Lattice constant a: calculated and measured

β-Mn-type Mo3Co2N
- measured: 6.665 Å (diffraction)
- calculated, DFT (r2SCAN): 6.637 Å

Sm3MnGaS7 (P63)
- measured: 9.8 Å
- calculated, DFT (PBE): 9.883 Å

ThSi2-type YSi2 (I41/amd)
- measured: 4.04 Å (alpha-ThSi2 type)
- calculated, DFT (r2SCAN): 3.977 Å
- calculated, DFT (PBEsol): 3.915 Å

Ti2GaN (P63/mmc)
- measured: 3.004 Å (hexagonal)
- calculated, PBE0: 2.978 Å
- calculated, DFT (PBE): 3.012 Å
- calculated, DFT (LDA): 2.954 Å

CsEuF3 (Pm-3m)
- measured: 4.78 Å
- measured: 4.777 Å (powder)
- calculated, DFT (PBEsol): 4.743 Å

GdMn2Ge2 (I4/mmm)
- measured: 4.031 Å (ThCr2Si2 type, powder, X-ray diffraction)
- measured: 4.026 Å (polycrystal, 295 K, powder X-ray diffraction)
- calculated, DFT (PBE): 3.957 Å

CdI2-type CoBr2
- measured: 3.728 Å (CdI2 type)
- measured: 3.69 Å
- measured: 3.7 Å (CdI2 type (C6))
- calculated, DFT (PBE): 3.763 Å
- calculated, PBE0: 3.77 Å
- calculated, hybrid DFT (HSE06): 3.772 Å

ThCr2Si2-type ErFe2Ge2
- measured: 3.941 Å (ThCr2Si2 type, powder, X-ray diffraction)
- measured: 3.932 Å (diffraction)
- calculated, DFT (PBEsol): 3.917 Å

NaCl-type PuBi
- measured: 6.35 Å (NaCl type, X-ray diffraction)
- measured: 6.348 Å (X-ray diffraction)
- measured: 6.351 Å (fcc)
- calculated, DFT (PBEsol): 6.281 Å

La6UO12 (R-3)
- measured: 10.468 Å (diffraction)
- calculated, DFT (r2SCAN): 10.48 Å
- calculated, DFT (PBEsol): 10.39 Å

TlO3Cl (R3m)
- measured: 6.061 Å (KBrO3 type)
- measured: 6.092 Å (R3m)
- calculated, DFT (r2SCAN): 6.037 Å

Sr3Co2O5Cl2 (I4/mmm)
- measured: 3.914 Å (diffraction)
- measured: 3.891 Å (diffraction)
- calculated, DFT (PBEsol): 3.801 Å
- calculated, rev-vdW-DF2: 3.833 Å
- calculated, PBE+D3(BJ): 3.838 Å

ζ-Cu10Sn3 (P63/m)
- measured: 7.33 Å
- measured: 7.313 Å (diffraction)
- calculated, DFT (r2SCAN): 7.273 Å

Ce3InO (Pm-3m)
- measured: 4.997 Å (X-ray powder diffraction)
- calculated, DFT (PBEsol): 4.811 Å

Rh3Pb2S2 (R-3m)
- measured: 5.73 Å (rhodoplumsite, rhombohedral, natural mineral)
- measured: 5.696 Å (293 K, X-ray diffraction)
- measured: 5.704 Å (rhombohedral)
- measured: 5.702 Å (rhombohedral)
- calculated, DFT (r2SCAN): 5.751 Å
- calculated, DFT (PBEsol): 5.713 Å

Heusler TiCu2In
- measured: 6.222 Å (Cu2MnAl type)
- measured: 6.228 Å (X-ray diffraction)
- calculated, DFT (PBEsol): 6.165 Å
- calculated, DFT (r2SCAN): 6.198 Å